Simulation summary

Calculations on L12 PdFe<sub>3</sub> with SevenNet-l3i5 (machine-learned potential) yield a shear modulus (Hill average) of 24.81 GPa, a Young's modulus (Hill average) of 70.34 GPa, an elastic constant C11 of 150.9 GPa, an elastic constant C12 of 138.5 GPa, an elastic constant C44 of 56.34 GPa and a Poisson's ratio (Hill average) of 0.418.
When unstrained RuSi (P213) is measured, the band gap is 0.26 eV (electrical transport). With HSE06 hybrid DFT, we obtain for FeSi-type ruthenium monosilicide (-0.75% (001) biaxial strain) (remark: doubtful: the step to a band edge, which was taken from another method's bands, may not hold here) a computed band gap of 0.68 eV.
Calculations on ordered Ta<sub>1.5</sub>Nb<sub>0.5</sub>O<sub>5</sub> (space group Pmm2) (+1.5% biaxial strain parallel to (001), zero out-of-plane strain) with DFT (PBE) yield a mean distance to the nearest neighbour of 1.957 Å, a shortest distance from Ta to its first shell of neighbours of 1.948 Å and a longest distance from Ta to its first shell of neighbours of 2.509 Å.
Calculations on hcp cobalt metal (space group P6<sub>3</sub>/mmc) (-4.5% biaxial strain parallel to (0001), zero out-of-plane strain) with DFT (PBE) yield a lowest optical phonon at the zone centre (negative if imaginary) of 163.2 cm⁻¹.
With optB86b-vdW, we obtain for NbVO4 (space group Cmmm) (+2.25% biaxial strain in the (001) plane) (remark: not the ground state) a net magnetic moment of 0.00 μB per atom.
In experiments on AgLa3SiS7 (P63), a = 10.421, c = 5.785 Å (293 K, diffraction). With r2SCAN meta-GGA, we obtain for AgLa<sub>3</sub>SiS<sub>7</sub> (space group P6<sub>3</sub>) a lattice constant a of 10.49 Å, a lattice constant c of 5.816 Å, a density of 4.660 g/cm³, a mean distance to the nearest neighbour of 2.430 Å, a shortest distance from S to its first shell of neighbours of 2.101 Å and a longest distance from S to its first shell of neighbours of 2.445 Å.
With DFT (PBE), we obtain for SnMgSeTe (space group P4/mmm) a volume of 27.3 Å³ per atom.
With SevenNet-l3i5 (machine-learned potential), we obtain for ordered Cd<sub>0.2</sub>Hg<sub>0.8</sub>S (space group Imm2) a bulk modulus of 50 GPa.